Computed values

Q: What does hybrid DFT (HSE06) give for AgCuO (space group Cmme, orthorhombic) (remark: doubtful: the step to a band edge, which was taken from another method's bands, may not hold here)?
A: The calculated minimum direct band gap is 1.554 eV.

Task: estimate the AM05 result for PbMgSSe (space group R3m, rhombohedral) (pressure: 6 GPa).
Answer: calculated minimum direct band gap 2.317 eV

Task: estimate the DFT-PBEsol result for Sn3HfTi2O9 (space group P4mm).
Answer: calculated minimum direct band gap 1.994 eV

As measured, PbFCl (P4/nmm) at ambient pressure has a band gap of 5.2 eV (single crystal, reflection spectroscopy).
Task: estimate the PBE0 result for matlockite (PbFCl) (pressure: 4 GPa).
Answer: calculated minimum direct band gap 5.389 eV

In experiments on MgSe (zinc blende, F-43m), the band gap is 4.05 eV (300 K).
Task: estimate the GW (G₀W₀@PBEsol) result for rock-salt MgSe.
Answer: calculated minimum direct band gap 3.883 eV

When TiO2 (Pbca) is measured, the band gap is 3.2 eV (brookite, direct).
Task: estimate the hybrid DFT (HSE06) result for brookite TiO2.
Answer: calculated minimum direct band gap 3.832 eV

Task: estimate the GLLB-SC result for InGaAl2N4 (space group P3m1) (+1% uniaxial strain along [0001]).
Answer: calculated minimum direct band gap 2.156 eV

Task: estimate the GW (G₀W₀@LDA) result for BaMg2P2 (space group P-3m1) (+1.2% biaxial strain in the (10-10) plane).
Answer: calculated minimum direct band gap 2.421 eV

Q: What does HSE06@PBE give for MgCd4ZnS6 (space group P3m1)?
A: The calculated minimum direct band gap is 2.325 eV.

Task: estimate the HSEsol result for SiGe (space group Pm) (-3% uniaxial strain along [001], other dimensions held).
Answer: calculated minimum direct band gap 0.813 eV

Experiment gives MgZn2O3 (alloy, P63mc) a band gap of 3.99 eV (film, optical transmission).
Q: What does PBE+D3 give for MgZn2O3 (space group P3m1, trigonal) (under biaxial strain of -3% in the (0001) plane, other dimensions fixed)?
A: The calculated minimum direct band gap is 1.324 eV.

Task: estimate the LAK result for marcasite-type RuAs2 (space group Pnnm).
Answer: calculated minimum direct band gap 1.028 eV